Computed values

We ran optB88-vdW on h-BN [P63/mmc] (-1.5% uniaxial strain along [1-100]) and found that its theoretical smallest direct gap is 3.645 eV. As measured, BN (hexagonal (h-BN), P63/mmc) has a smallest direct gap of 6.4 eV (film, 300 K, photocurrent spectroscopy). We ran r2SCAN0 on CaH8Mg3 [No. 71] (at 6 GPa) and found that its theoretical smallest direct gap is 5.496 eV. When wurtzite InP [No. 186] (+2% isotropic strain within the (0001) plane) is calculated with HSE03, the theoretical smallest direct gap is 1.226 eV. In experiments on InP (P63mc), the band gap is 1.42 eV (nanostructure, 300 K, photoluminescence). When MgO2Zn [No. 156] (biaxially strained by +3% in the (0001) plane, cell otherwise fixed) is calculated with PBE+D3(BJ), the theoretical smallest direct gap is 1.663 eV. As measured, MgO2Zn (alloy, P63mc) has a band gap of 4.5 eV (film). We ran PBE on Ge5Si [Imm2] (+1% biaxial strain in the (001) plane) and found that its theoretical smallest direct gap is 0.257 eV. When B3SbAs2 [Imm2] is calculated with GLLB-SC, the theoretical smallest direct gap is 1.777 eV. We ran r2SCAN+rVV10 on ScInN2 [P4/mmm] (at 3 GPa) and found that its theoretical smallest direct gap is 1.487 eV. When AgO3Ta [No. 221] (-3% isotropic strain within the (001) plane) is calculated with PBEsol, the theoretical smallest direct gap is 1.934 eV. When matlockite-type BiIO (+1.6% isotropic strain within the (001) plane) is calculated with PBE+D3(BJ), the theoretical smallest direct gap is 1.649 eV. Experimentally, unstrained BiIO (P4/nmm) has a smallest direct gap of 1.94 eV (298 K, optical absorption). We ran HSE06 on beta-Br4Si (uniaxial strain ε = -1.5% along [001]) and found that its theoretical smallest direct gap is 5.391 eV. When GeHfO8Si2 [No. 5] is calculated with HSE06@PBE, the theoretical smallest direct gap is 6.480 eV. When AgI2Rb [No. 164] (at 1 GPa) is calculated with WC, the theoretical smallest direct gap is 2.433 eV.